DFT results

Calculations on NbMoO$_4$ in P$\bar{4}$2$_1$m, no. 113 with PBEsol yield a volume per atom of 11.3 Å³/atom.

With SCAN+rVV10, we obtain for PdNO2F6 in Cmmm (at 1.5 GPa) a volume per atom of 11.3 Å³/atom.

Calculations on PbRb$_2$Sb$_2$ in Ibam, no. 72 with HISS yield a volume per atom of 45.1 Å³/atom.

Calculations on BiLaRb$_2$Te$_4$ in P2/m, no. 10 with WC yield a volume per atom of 38.8 Å³/atom.

Calculations on Pt$_2$Ni$_3$Co in P3m1, no. 156 with HSEsol yield a volume per atom of 12.5 Å³/atom.

Calculations on Zr2AgCu in P4mm with HSE06 yield a volume per atom of 18.8 Å³/atom.

Calculations on AgSbF$_6$ in R$\bar{3}$, no. 148 (under 3 GPa) with PBEsol+D3(BJ) yield a volume per atom of 13.1 Å³/atom. Measurements on AgSbF6 (Ia-3) at ambient pressure find a volume of 14.70 Å³/atom (diffraction).

With r²SCAN, we obtain for Bi$_2$LaO$_4$I in P4/mmm, no. 123 a volume per atom of 19.7 Å³/atom. In the lab, it shows a volume of 19.32 Å³/atom (diffraction).

With PET-OMAD-S (machine-learned potential), we obtain for Na3InI3Cl3 in P1 a volume per atom of 30.6 Å³/atom.

Calculations on MgO2 in Pa-3 with HSE06 yield a volume per atom of 9.4 Å³/atom.

With rVV10, we obtain for HgCN$_2$ in P2$_1$/c, no. 14 (-1.2% [001] uniaxial strain) a volume per atom of 15.6 Å³/atom. Experiment gives unstrained HgCN2 (P21/c) a volume of 15.25 Å³/atom (diffraction).

Calculations on ZnMgSSe in Pmm2, no. 25 (biaxial ε$_∥$ = -1%, (001) plane) with CHGNet 0.3.0 (machine-learned potential) yield a volume per atom of 23.3 Å³/atom.

Calculations on SnGe$_2$S$_6$ in C2/c, no. 15 with PBEsol yield a volume per atom of 24.3 Å³/atom.

With PBEsol, we obtain for PdRbCsS$_2$ in Imm2, no. 44 a volume per atom of 26.9 Å³/atom.

With MACE-MPA-0 (machine-learned potential), we obtain for Pb3Hf2TiO9 in P3m1 a volume per atom of 14.1 Å³/atom.

With MEAM (force field), we obtain for Si$_5$C in I$\bar{4}$m2, no. 119 (under 2.5 GPa) a volume per atom of 16.4 Å³/atom.

With PET-OMat-S (machine-learned potential), we obtain for AlCa$_2$Si$_3$ in Imm2, no. 44 a volume per atom of 21.4 Å³/atom.

Calculations on SiGe$_3$O$_8$ in C2, no. 5 with PBEsol yield a volume per atom of 14.7 Å³/atom.

With r²SCAN, we obtain for Al$_2$Nb in Cmmm, no. 65 a volume per atom of 16.1 Å³/atom.

Calculations on AcKSe2 in R-3m (-3% biaxial strain in the (0001) plane) with r²SCAN yield a volume per atom of 33.5 Å³/atom.

With LDA, we obtain for CdO4S in Cmcm, No. 63 a volume per atom of 12.6 Å³/atom. In the lab, CdO4S (Pmn21) shows a volume of 12.12 Å³/atom (diffraction).

With PBEsol, we obtain for AlBNP in Pmm2 a volume per atom of 11.1 Å³/atom.

Calculations on C49 HfGe$_2$ (-2% [001] uniaxial strain) with HSE06 yield a volume per atom of 17.6 Å³/atom. In the lab, unstrained HfGe2 (Cmcm) shows a volume of 18.03 Å³/atom (diffraction).

Calculations on Zn$_4$MgSe$_2$Te$_3$ in I$\bar{4}$m2, no. 119 with SevenNet-l3i5 (machine-learned potential) yield a volume per atom of 27.9 Å³/atom.